DFT (PBE) gives hexagonal Fe$_{7}$Ge$_{4}$ (#187) (+1% biaxial strain in the (11-20) plane, other dimensions held) a magnetic moment of 1.20 μB per atom.
r2SCAN+rVV10 predicts that CuF2 (Pbca) (+1% uniaxial strain along [100], other dimensions held) has a magnetic moment of 0.00 μB per atom.
DFT (PBE) gives a sheet of CuFeCl4 (-0.5% biaxial strain in its plane) a magnetic moment of 0.83 μB per atom.
DFT (LDA) predicts that Heusler Co$_{2}$MnGa (#225) has a magnetic moment of 1.01 μB per atom. In experiments on it, the saturation moment per atom is 1.018 μB (single crystal, 5 K, SQUID magnetometry).